First-principles data

Compound, Space group, System, Functional, Result, experiment
PdNi3Al4, P4/mmm, -, DFT (r2SCAN), average volume per atom 12.4 Å3/atom, -
La4Zr3O12, "R-3, rhombohedral", -, DFT-PBE, density ρ 6.352 g/cm³; mean nearest-neighbour distance 2.158 angstrom; lattice parameter a 5.858 angstrom; lattice constant c 26.95 angstrom; average distance from the Zr site to its 6 nearest neighbors 2.120 angstrom, -
CrMoN2, "Cm, monoclinic", -, DFT (r2SCAN), DOS near EF (about ±0.2 eV) 0.525 states/eV per atom; ⟨vF⟩ 3.945 10⁵ m/s, -
AlNi, R-3m, +1.5% biaxial strain in the (0001) plane, DFT-PBEsol, average volume per atom 12.5 Å3/atom, unstrained AlNi (Pm-3m): volume = 11.96 Å³/atom (diffraction)